Simulation summary

Formula & Space group & Theory & Remark & ΔE$_f$ [eV/atom] & experiment \\
\hline
PtV$_2$C & R3m & HSE06 & - & -0.68 & - \\
CdCu$_2$SiSeTe$_3$ & Cm & SevenNet-l3i5 (machine-learned potential) & - & -0.23 & - \\
Zr3Sn & Pmmn & r2SCAN & - & -0.39 & - \\
Zn$_3$CdTeSe$_3$ & Pm & HSE06 & - & -0.76 & - \\
tetragonal BaLi2AgZn & I4mm & r2SCAN+D3(BJ)+SOC & - & -0.11 & - \\
Ga$_4$InAsSb$_4$ & R3m & AM05 & doubtful: it includes the strain energy of another functional's geometry & -0.13 & - \\
Nb$_2$LuLaO$_8$ & I$\bar{4}$ & SevenNet-0+D3(BJ) (machine-learned potential) & - & -3.17 & - \\
CdLi$_4$N$_2$ & R$\bar{3}$m & r2SCAN & doubtful & -0.35 & - \\
GaSc$_2$N$_3$ & C2/m & HSE06 & - & -1.39 & - \\
Pb$_4$RbCs$_3$Br$_{12}$ & Pm & r2SCAN-L & doubtful: it includes the strain energy of another functional's geometry & -1.57 & - \\
InPd$_3$ & P6$_3$/mmc & r2SCAN+rVV10 & - & -0.49 & InPd3 (I4/mmm): formation enthalpy -212.6 kJ/mol (powder, 320 K, liquid-tin solution calorimetry) \\
Al$_6$InSb$_7$ & R3m & r2SCAN & - & -0.26 & - \\